Simulation summary

At the DFT-r2SCAN level, Fe₂CrCSn in P4/mmm (+1% (001) biaxial strain) (remark: doubtful) shows a volume of 13 Å3/atom.

According to SevenNet-0 (machine-learned potential), HfWO5 in C2/m (Cm order with 71% unlike pairs) has a volume of 15 Å3/atom.

According to TM, gupeiite (triiron silicide) has a volume of 11 Å3/atom. In experiments on it, the volume is 11.24 Å³/atom (diffraction).

At the DFT-PBEsol level, Zr₄P in Pm3̄m shows a volume of 23 Å3/atom.